First-principles data

We ran HSEsol on Au(Ni) in AlNbNi2 in P4/mmm (with 12.5% gold) and found that its density of electronic states g(E) within roughly 0.4 eV on either side of the Fermi level is 0.492 states/eV per atom.
When a (10-10) slab of PdPtSb2 in P-3m1 (7.1 Å thick film) is calculated with DFT (r2SCAN), the mean nearest-neighbour (NN) spacing is 2.683 angstrom, the vertical distance between the film's topmost and bottommost nuclei is 5.699 angstrom and the closest atom–atom distance is 2.675 angstrom.
When Ta(Ti) in Li2O6TeTi in R3 (1/4 substitution) is calculated with hybrid DFT (HSE06), the calculated max. energy gap near EF is 3.812 eV and the calculated energy gap between occupied and unoccupied states is 0.000 eV. When undoped Li2O6TeTi (Pnn2) is measured, the band gap is 3.67 eV.
We ran r2SCAN+SOC on Sb(Te) (site 3 of 3) in 1T'-tantalum(IV) telluride in C2/m (1/18 substitution) (remark: doubtful: it includes the strain energy of another functional's geometry) and found that its ΔE_sub is 0.98 eV.
When a (010) slab of Ag2BaTe2 in Pnma (6.9 Å thick film) is calculated with hybrid DFT (HSE06) (remark: doubtful: it includes the strain energy of another functional's geometry), the surface energy is 0.43 J m-2.
When a freestanding sheet of 1T-tantalum disulphide in P-3m1 (1L nanosheet) is calculated with r2SCAN+D3(BJ), the density of electronic states g(E) within roughly 0.2 eV on either side of the Fermi level is 0.520 states/eV per atom.
When a (10-10) slab of Mn3SiTi2 in P6_3/mmc (8.2 Å thick film) is calculated with DFT (r2SCAN) (remark: doubtful), the net spin moment is 0.90 μB per atom.
We ran DFT (r2SCAN) on Ac4Mg2NNi2O11 in P4/mmm (pair in the middle configuration) (remark: doubtful: the reference from which the result counts may be unsound) and found that its pair binding energy (negative = bound) is 0.020 eV.